Calculated properties

- Bi6 Cu3 I1 S10 [Pnma, orthorhombic], structure relaxed at the r²SCAN level: G0W0@HSE06 theoretical smallest direct gap 1.47 eV
- γ-Ag2WO4 [Fd-3m, cubic], structure relaxed at the r²SCAN level: G0W0@PBE theoretical smallest direct gap 3.56 eV [measured: band gap = 3.21 eV (powder, diffuse reflectance)]
- Ba2 O18 Te3 V4 [C2/c, monoclinic], structure relaxed at the r²SCAN level: G0W0@r²SCAN theoretical smallest direct gap 4.73 eV
- Hg3 S4 Tl2 [C2/c, monoclinic], geometry optimized at the r²SCAN+rVV10 level: G0W0@r²SCAN theoretical smallest direct gap 2.65 eV
- Ag2 Br6 Np1 [P-31m, trigonal]: HSE06 theoretical smallest direct gap 2.28 eV
- Bi1 F6 Na2 [P42/mnm, tetragonal]: HSE06 theoretical smallest direct gap 1.47 eV, theoretical fundamental gap including spin–orbit effects 1.44 eV
- F5 O1 V2 [P1, triclinic]: GW (G0W0@r²SCAN) theoretical smallest direct gap 1.80 eV, theoretical fundamental gap including spin–orbit effects 1.73 eV, quasiparticle renormalization factor Z at the VBM 0.57, CBM quasiparticle weight Z 0.52
- Cu2 Rb2 S4 Ti1 [P42/mcm, tetragonal], structure relaxed at the r²SCAN level: G0W0@HSE06 theoretical smallest direct gap 3.47 eV
- Cu2 S1 Se2 Si1 [Cmc21, orthorhombic]: GW (G0W0@r²SCAN) theoretical smallest direct gap 2.05 eV, theoretical fundamental gap including spin–orbit effects 1.87 eV, theoretical Eg^dir (with SOC) 2.03 eV
- Sr5NbN4F2 [Amm2]: HSE06 theoretical smallest direct gap 1.34 eV
- Ag1 Cd1 Cu1 S4 Si1 [I-4, tetragonal]: GW (G0W0@r²SCAN) theoretical smallest direct gap 2.18 eV, theoretical fundamental gap including spin–orbit effects 2.16 eV, theoretical Eg^dir (with SOC) 2.16 eV
- CoP2O7 [P-1]: HSE06 theoretical smallest direct gap 2.59 eV
- Co1 Cr1 Rb2 S4 [Fddd, orthorhombic]: HSE06 theoretical smallest direct gap 0.94 eV
- skutterudite CoSb3, structure relaxed at the r²SCAN level: G0W0@HSE06 theoretical smallest direct gap 0.74 eV [measured: band gap = 0.03 eV (skutterudite, ultraviolet photoemission spectroscopy)]
- Au1 I4 Ni1 [C2/m, monoclinic]: HSE06 theoretical smallest direct gap 0.90 eV
- P1 Rh1 Se1 [P213, cubic]: GW (G0W0@r²SCAN) theoretical smallest direct gap 1.93 eV, quasiparticle renormalization factor Z at the VBM 0.77, CBM quasiparticle weight Z 0.76, theoretical fundamental gap including spin–orbit effects 1.60 eV, theoretical Eg^dir (with SOC) 1.91 eV
- Ag2In2Te3Se [C2]: GW (G0W0@r²SCAN) theoretical smallest direct gap 1.06 eV, theoretical fundamental gap including spin–orbit effects 0.92 eV, theoretical Eg^dir (with SOC) 0.92 eV
- Br5 I1 Tl2 V1 [Imm2, orthorhombic]: HSE06 theoretical smallest direct gap 1.34 eV, theoretical fundamental gap including spin–orbit effects 1.00 eV
- tetragonal AgGaS2, structure relaxed at the r²SCAN level: G0W0@r²SCAN, plus r²SCAN's shift by spin-orbit coupling theoretical smallest direct gap 2.58 eV [measured: band gap = 2.64 eV (optical absorption edge)]
- In1 O6 Rh1 Sr3 [R-3c, rhombohedral]: GW (G0W0@r²SCAN) theoretical smallest direct gap 3.62 eV, theoretical fundamental gap including spin–orbit effects 3.48 eV, theoretical Eg^dir (with SOC) 3.55 eV
- Br8 Hg2 K2 Ni1 [C2/m, monoclinic]: HSE06 theoretical smallest direct gap 2.75 eV, theoretical fundamental gap including spin–orbit effects 2.74 eV
- Fe1 Ga3 [P42/mnm, tetragonal], structure relaxed at the r²SCAN level: G0W0@r²SCAN, plus r²SCAN's shift by spin-orbit coupling theoretical smallest direct gap 0.83 eV
- PbCu2O2 [C2/c], on the r2SCAN structure: G0W0@HSE06 theoretical smallest direct gap 2.05 eV [measured: band gap = 1.7 eV (powder, optical measurement)]
- Ba5TaN4F2 [Amm2]: HSE06 theoretical smallest direct gap 1.17 eV, theoretical fundamental gap including spin–orbit effects 0.94 eV